Computed values

- Tl3ScF6 (thallium scandium fluoride) in P-1: r2SCAN meta-GGA volume 18 Å³/atom
- KLu2F7 in Cmmm: HSE06 hybrid DFT calculated least direct gap 8.59 eV
- MoO3·2H2O in P1: r²SCAN+U+rVV10 magnetic moment 0.0 μB/atom
- ThU3N4 (thorium uranium nitride) in P4/mmm: r2SCAN meta-GGA density 13.42 g/cm³, energy above competing phases 41 meV/atom, cohesive energy 6.71 eV/atom, states at Fermi level 0.61 per eV per atom
- FrCuNpTe3 (francium copper neptunium telluride) in Cmcm: HSE06 hybrid DFT calculated least direct gap 1.23 eV
- CsK2Au3Sb2 in R-3m: DD-RSH-CAM with spin-orbit coupling calculated excess of the least direct gap over the band gap by DD-RSH-CAM 0.12 eV
- CaAl2Ge2 (calcium aluminum germanide) in P-3m1: the RPA on formation and cohesion (on PBEsol's orbitals) formation energy by the RPA -0.45 eV per atom, cohesive energy by the RPA 3.50 eV per atom
- Ta7V2O9 in C2: DFT (PBE) density 11.46 g/cm³, energy above competing phases 36 meV/atom, cohesive energy 7.29 eV/atom, states at Fermi level 0.46 per eV per atom
- Zr5Os3C (zirconium osmium carbide) in P4/nmm: r2SCAN meta-GGA formation energy -0.6 eV/atom
- YNb2Si2 (yttrium niobium silicide) in I4/mmm: r2SCAN meta-GGA volume 19 Å³/atom
- Na3VCl6 (sodium vanadium chloride) in P-31c: DFT (PBE) volume 25 Å³/atom
- intermetallic Th3Ni2RuAl3 in P-62m: r2SCAN meta-GGA density 9.34 g/cm³, energy above competing phases 22 meV/atom, cohesive energy 5.52 eV/atom, states at Fermi level 0.63 per eV per atom
- K2VF6 (potassium vanadium fluoride) in C2/m: r²SCAN+U (remark: the magnetic order is undecided) largest atomic moment 0.78 μB, magnetisation 0.09 T, lead of parallel spins over the best other order 0.0 meV per magnetic atom
- GaAsO3 in R3m: r²SCAN+D4 formation energy -1.6 eV/atom
- cobalt dioxide in Pnnm: r²SCAN+U+rVV10 magnetic moment 0.3 μB/atom
- intermetallic LiNi2Al3 in P-3m1: r2SCAN meta-GGA density 4.68 g/cm³, cohesive energy 4.15 eV/atom, states at Fermi level 0.255 per eV per atom
- KInPo2 in I4/mcm: DFT (PBE) volume 39 Å³/atom
- LaMgBeH7 (lanthanum magnesium beryllium hydride) in P41: r2SCAN meta-GGA volume 9 Å³/atom
- Y2ScAs2 in P4/mbm: r2SCAN meta-GGA density 5.44 g/cm³, energy above competing phases 82 meV/atom, cohesive energy 4.97 eV/atom, states at Fermi level 0.70 per eV per atom
- Tl2V2HBr5 in Cm: r²SCAN+U+rVV10 volume 26 Å³/atom
- TaFeAs (tantalum iron arsenide) in Pnma, compare: mixture: RPBE band gap in RPBE 0.00 eV
- V4O5F in C2: r²SCAN+U largest atomic moment 1.78 μB, magnetisation 0.00 T, lead of parallel spins over the best other order -46 meV per magnetic atom
- rock-salt nickel oxide: DFT (PBE) shear modulus 74 GPa, Young's modulus 198 GPa [observed: shear modulus = 90.77 GPa (single crystal, 298 K), Young's modulus = 220 GPa (298 K, fully dense)]
- Cs3AgS2 (cesium silver sulfide) in R-3c: r2SCAN meta-GGA electronic permittivity 3.46
- Ti3V2P3 (titanium vanadium phosphide) in P63/mcm: DFT (PBE) magnetic moment 0.0 μB/atom
- Ca2YSbO6 in P21/c: diffusion Monte Carlo on cohesion (with LDA's fixed nodes, against r²SCAN) correction by diffusion Monte Carlo to the cohesive energy -0.02 eV per atom
- Cs2VF7 (cesium vanadium fluoride) in P4/nmm: r²SCAN+U volume 21 Å³/atom
- Li2Co3TeO8 in C2/m: r²SCAN+U calculated band gap 1.1 eV
- CaMg5N4 (calcium magnesium nitride) in P-3m1: HSE06 hybrid DFT calculated least direct gap 2.97 eV
- intermetallic YPdAu4 in R3m: r2SCAN meta-GGA volume 19 Å³/atom
- mercury(II) bromide iodide in Pc: r²SCAN+D4 formation energy -0.4 eV/atom
- Ti3V2Ir2Ge (titanium vanadium iridium germanide) in P-4m2: DFT (PBE) formation energy -0.5 eV/atom